Computed values

Crystal	Space group	Case	Theory	Remark	Result	lab value
GaSeS	No. 1	-	r2SCAN	-	volume 24.4 Å3/atom	-
Pt	Fm-3m	-	r2SCAN	-	D(E) averaged from about 0.2 eV below to about 0.2 eV above EF 1.773 states/eV per atom; mean carrier speed at the Fermi energy 4.316 10⁵ m/s; GH 52.61 GPa; VRH Young's modulus 148.3 GPa; second-order elastic constant C11 332.1 GPa; second-order elastic constant C12 244.8 GPa	shear modulus 61 GPa (fcc), Young's modulus 170 GPa (fcc), C11 346.7 GPa (single crystal, 300 K), C12 250 GPa (single crystal)
Y3InAlN5	No. 160	-	LDA	-	computed band gap 0.93 eV	-
PuB12	No. 225	uniaxially strained by +2% along [001]	HSE12s	-	D(E) averaged from about 0.4 eV below to about 0.4 eV above EF 0.085 states/eV per atom; spin polarization near the Fermi level 8.93 %; max. atomic spin moment ms 4.483 μ_B	-
ordered AmOBr0.5Cl0.5	No. 99	-	mBEEF	-	max. atomic spin moment ms 6.147 μ_B	-
VSn2PtSe8	No. 164	-	r2SCAN+rVV10	-	D(E) averaged from about 0.4 eV below to about 0.4 eV above EF 0.296 states/eV per atom; spin polarization near the Fermi level 57.53 %; max. atomic spin moment ms 1.605 μ_B	-
Sr3Ru2Se7	No. 139	-	PBEsol	-	volume 23.6 Å3/atom	-
ZrSeS4	No. 10	-	rev-vdW-DF2	-	bulk modulus B0 36 GPa	-
Cs2FeBrF6	No. 139	uniaxially strained by +1.2% along [110]	MACE-MPA-0 (machine-learned potential)	-	strain energy 0.288 meV per atom; longitudinal stress in uniaxial tension (+) or compression (−) 0.373 GPa	-
Ti3Se5Te	R3	-	PBEsol+DMFT	-	largest local d moment surviving at long times in the paramagnet 0.053 μ_B; max. instantaneous d moment 1.486 μ_B; quasiparticle mass enhancement 1/Z 1.113	-
AgSe	No. 87	uniaxially strained by -1.2% along [001]	PBEsol	-	computed band gap 0.00 eV	-
CaAlBr6	Fm-3m	-	AM05	-	D(E) averaged from about 0.2 eV below to about 0.2 eV above EF 0.961 states/eV per atom	-
Ir7Mn2	No. 162	-	HSE06	not the ground state; doubtful	volume 14.1 Å3/atom	-
VSnS3Se	No. 6	-	r2SCAN+rVV10	-	enthalpy of formation -0.71 eV atom⁻¹	-
Ni2AuIn2	P3m1	-	PET-OMat-S (machine-learned potential)	-	bulk modulus B0 105 GPa	-
ZnSbAs	No. 156	ε_biax = -1.5% in the (0001) plane	PBEsol	-	D(E) averaged from about 0.2 eV below to about 0.2 eV above EF 0.360 states/eV per atom; mean carrier speed at the Fermi energy 9.805 10⁵ m/s; strain energy 2.955 meV per atom; average in-plane stress (σxx + σyy)/2 (tensile > 0) -1.496 GPa	-
MnPtNi2	No. 123	at a pressure of 2.5 GPa	HSE06	-	D(E) averaged from about 0.2 eV below to about 0.2 eV above EF 0.324 states/eV per atom; spin polarization near the Fermi level -36.83 %; max. atomic spin moment ms 4.207 μ_B	-
Pb3Hg2S4Te	No. 160	at a pressure of 6 GPa	PBEsol	-	computed band gap 0.00 eV	-
ordered InAs0.5Sb0.5	No. 160	-	r2SCAN	-	volume 31.8 Å3/atom	-
Cu3AsS4	No. 215	(111)-plane biaxial strain: +2%, cell clamped out of plane	HSE06	-	computed band gap 0.00 eV	unstrained Cu3AsS4 (Pmn21): band gap 1.24 eV
FePt2Mn6	No. 12	-	r2SCAN	not the ground state	net magnetization 2.98 μB/atom	-
LiFeO3	No. 148	-	r2SCAN	-	computed band gap 1.53 eV	-
ordered Hg0.4Cd0.6Se0.8Te0.2	No. 44	ε_biax = +1% in the (100) plane	HSE12	-	computed minimum direct band gap 0.854 eV	-
AlTi2NbN4	No. 160	-	SevenNet-0 (machine-learned potential)	-	enthalpy of formation -1.42 eV atom⁻¹	-
Sr2IrPt3In4	P-4m2	-	PBEsol	-	lowest optical phonon frequency at Γ (imaginary shown as negative) 23.33 cm⁻¹	-
ordered Cd0.25Mg0.75O	No. 166	-	SevenNet-l3i5 (machine-learned potential)	-	bulk modulus B0 146 GPa	-
TiCo2NiSi5	No. 156	uniaxially strained by +0.8% along [11-20]	r2SCAN	-	volume 13.2 Å3/atom	-
K5AgO2Se	No. 123	uniaxially strained by +1% along [001]	PET-OMat-S+D3(BJ) (machine-learned potential)	-	strain energy 0.473 meV per atom; longitudinal stress in uniaxial tension (+) or compression (−) 0.522 GPa	-
Mg3Cu4Al	No. 139	-	r2SCAN+SOC	doubtful: it includes the strain energy of another functional's geometry	enthalpy of formation -0.13 eV atom⁻¹	-
Cd4MgPbSe4Te2	No. 25	at a pressure of 3 GPa	r2SCAN	-	volume 30.3 Å3/atom	-
BaCo2Ge	No. 194	at a pressure of 1.5 GPa	r2SCAN	doubtful	μ_orb of the most magnetic element 0.055 μ_B	-
Sc6Co3AsP2	No. 5	at a pressure of 2.5 GPa	HSE06	-	computed band gap 0.00 eV	-